{"formula": "orthorhombic Al3PAs2", "sg": "Imm2", "case": "pressurized to 8 GPa", "xc": "PBEsol+D3(BJ)", "calculated smallest direct gap [eV]": 1.310}
{"formula": "cubic CaTeF6", "sg": "Fm-3m", "xc": "DD-r2SCANH", "calculated smallest direct gap [eV]": 8.397}
{"formula": "SrGa2Se2Te2", "sg": "Cccm", "xc": "HISS", "calculated smallest direct gap [eV]": 2.233, "hole mass (harmonic mean over directions) [m_e]": 0.579, "shear modulus (Hill average) [GPa]": 16.73, "Young's modulus (Hill average) [GPa]": 42.21, "Poisson's ratio (Hill average)": 0.262, "longitudinal speed of sound in a polycrystal [km/s]": 3.223}
{"formula": "CsCl-type KH", "sg": "Pm-3m", "case": "+2.4% biaxial strain in the (001) plane", "xc": "DFT-HSE06", "calculated smallest direct gap [eV]": 4.736, "energy relative to the unstrained cell [meV/atom]": 3.131, "mean in-plane stress, positive in tension [GPa]": 1.144}
{"formula": "Rb4OBr2", "sg": "I4/mmm", "xc": "DD-RSH-CAM", "calculated smallest direct gap [eV]": 3.631}
{"formula": "Cs2Ge2BrCl5", "sg": "Cm", "xc": "GW (G0W0 from HSE06)", "calculated smallest direct gap [eV]": 4.943}
{"formula": "Ga2BP3", "sg": "I-4m2", "xc": "HSE06@PBE", "calculated smallest direct gap [eV]": 1.408}
{"formula": "Ag2Se", "sg": "Cmcm", "xc": "DFT-r2SCAN", "calculated smallest direct gap [eV]": 0.907, "experiment": "Ag2Se (P212121): band gap 0.2 eV (polycrystal)"}
{"formula": "orthorhombic In2Al3As3P2", "sg": "Imm2", "case": "pressurized to 4 GPa", "xc": "DFT-PBEsol", "calculated smallest direct gap [eV]": 1.121}
{"formula": "trigonal ZnCd2Hg3Te6", "sg": "P3m1", "xc": "HISS", "calculated smallest direct gap [eV]": 0.878}
{"formula": "monoclinic BaCdSn2Se4", "sg": "C2/m", "xc": "DFT-HSE06", "calculated smallest direct gap [eV]": 1.688, "hole mass (harmonic mean over directions) [m_e]": 0.426}
{"formula": "CsI2", "sg": "C2/m", "case": "-2% biaxial strain in the (100) plane", "xc": "DD-r2SCANH", "calculated smallest direct gap [eV]": 3.168}
{"formula": "orthorhombic In2TeS", "sg": "Pmn21", "case": "+1% [001] uniaxial strain", "xc": "B3LYP", "calculated smallest direct gap [eV]": 2.248}
{"formula": "hexagonal Na2LiBi", "sg": "P63/mmc", "case": "keeping the Na2LiSb lattice", "xc": "DFT-HSE06", "calculated smallest direct gap [eV]": 0.605}
{"formula": "Sn2Ge2Se3Te", "sg": "Pm", "case": "+3% uniaxial strain along [010]", "xc": "DD-RSH-CAM", "calculated smallest direct gap [eV]": 0.923}
{"formula": "orthorhombic Mg2Zn2S3Te", "sg": "Amm2", "case": "pressurized to 3 GPa", "xc": "r2SCAN+rVV10", "calculated smallest direct gap [eV]": 1.582}